DFT results

According to DFT-PBEsol, Cd12Ge17B8O58 (P-4) has a cell volume per atom of 11.1 Å^3/atom. Experimentally, it has a volume of 11.02 Å³/atom (293 K, diffraction). According to DFT-PBE, langasite-type Ca3Ga3TaSi2O14 has an a-axis length of 8.210 Å and a c of 5.023 Å. Experiment gives Ca3Ga3TaSi2O14 (P321) a = 8.107, c = 4.982 Å (single crystal, single-crystal X-ray diffraction). According to DFT-PBEsol, yttrium aluminum garnet (Y3Al5O12) (remark: the highest of several) has a zone-center LO phonon frequency of 836 1/cm. According to r²SCAN+rVV10, CsGdZnTe3 (Cmcm) has a spin magnetic moment μ_S on the gadolinium atom of 7.02 Bohr magnetons.